{"formula": "Sb1 Si1 Ta1", "sg": "#129", "xc": "r2SCAN", "resistivity at 300 K of a square wire 8 nm wide in r2SCAN [μΩ cm]": 72.9}
{"formula": "Hg1 In1", "sg": "#123", "xc": "PBE", "volume [Å³/atom]": 26.8, "measured": "Hg1 In1 (R-3m): volume = 24.12 Å³/atom (diffraction)"}
{"formula": "Sr2NCl", "sg": "R-3m", "xc": "r2SCAN", "volume [Å³/atom]": 23.0, "measured": "volume = 22.81 Å³/atom (diffraction)"}
{"formula": "Lu2O3", "sg": "Pbcn", "xc": "r2SCAN", "shear modulus [GPa]": 81, "Young's modulus [GPa]": 211, "measured": "Lu2O3 (Ia-3): Young's modulus = 204 GPa; Lu2O3 (Mn2O3 type, Ia-3): shear modulus = 69.31 GPa (polycrystal, 293 K, 96% dense, resonance)"}
{"formula": "BaNiPH", "sg": "P4/mmm", "xc": "r2SCAN, from the Fermi surface", "mean plasma frequency [eV]": 3.58}
{"formula": "MgS", "sg": "P3m1", "xc": "r2SCAN", "formation energy [eV/atom]": -1.61, "measured": "MgS (Fm-3m): formation enthalpy = -347 kJ/mol (298 K)"}
{"formula": "ordered MoSe1.5S0.5", "sg": "#156", "case": "gap: HSE06, wavelength: 589, thickness: 500", "xc": "an independent-particle absorption spectrum (r2SCAN+rVV10, shifted to HSE06's gap)", "computed height of the onset of absorption above the band gap [eV]": 0.65, "spread of the onset of absorption between polarisations [eV]": 0.60, "absorption coefficient at 589 nm [per μm]": 13.62, "limiting solar efficiency of a film 500 nm thick [%]": 16.6, "refractive index at 589 nm": 4.42, "birefringence at 589 nm": 1.453}
{"formula": "TaMo", "sg": "P4/nmm", "xc": "r2SCAN", "computed band gap [eV]": 0.00}
{"formula": "Ba1 Pb3 S4", "sg": "#221", "xc": "r2SCAN+rVV10, averaged at 300 K", "mean hole mass [mₑ]": 0.21}
{"formula": "Na3 Pa1 Te4", "sg": "#65", "xc": "r2SCAN+rVV10", "static dielectric constant": 13.2}
{"formula": "NaSbTe2", "sg": "R-3m", "case": "temperature: 300, carriers: holes, doping: 19", "xc": "r2SCAN's bands with HSE06's correction to the gap (with spin-orbit coupling)", "computed band gap with spin-orbit coupling [eV]": 0.99, "measured": "NaSbTe2 (alloy, Fm-3m): band gap = 0.47 eV"}
{"formula": "Lu2IrH2", "sg": "I4/mmm", "xc": "r2SCAN+rVV10", "highest plasma frequency of any direction [eV]": 4.47, "difference between the highest and the lowest plasma frequency [eV]": 0.78}
{"formula": "Ba2 F6 Zn1", "sg": "#139", "xc": "r2SCAN", "density [g/cm³]": 5.56, "energy above competing phases [meV/atom]": 4, "cohesive energy [eV/atom]": 4.87}
{"formula": "As1 Li1 Pb1", "sg": "#186", "xc": "r2SCAN, averaged at 300 K", "mean hole mass [mₑ]": 0.46}
{"formula": "As1 Rh2 Sb1 Sr1", "sg": "#107", "xc": "linear response in PBEsol", "electron-phonon coupling λ": 0.63}
{"formula": "Be1 La2 O4", "sg": "#62", "xc": "r2SCAN", "computed band gap [eV]": 3.38}
{"formula": "C4 I11 Y10", "sg": "#12", "xc": "r2SCAN+rVV10, from the Fermi surface", "mean plasma frequency [eV]": 1.57}
{"formula": "F2 Hg2 O2 Se1", "sg": "#13", "xc": "HSE06", "computed least direct gap [eV]": 4.46}
{"formula": "rocksaline MgWN2", "xc": "HSE06", "computed least direct gap [eV]": 2.41}
{"formula": "α-NaVO3", "sg": "#15", "xc": "r2SCAN", "density [g/cm³]": 2.93, "energy above competing phases [meV/atom]": -63, "cohesive energy [eV/atom]": 5.36, "measured": "density = 2.91 g/cm³ (α, monoclinic, single crystal, directly measured)"}
{"formula": "Ag2 Te1", "sg": "#57", "xc": "HSE06", "magnetic moment [μB/atom]": 0.00}
{"formula": "PdAgBi4", "sg": "P4/mmm", "xc": "PBE", "density [g/cm³]": 10.99, "energy above competing phases [meV/atom]": 71, "cohesive energy [eV/atom]": 2.77, "states at Fermi level [per eV per atom]": 0.51}
{"formula": "Ir1 Si3 Th2", "sg": "#44", "xc": "linear response in PBEsol", "electron-phonon coupling λ": 0.41}
{"formula": "CaMgPd", "sg": "P4/nmm", "xc": "PBEsol", "magnetic moment [μB/atom]": 0.00}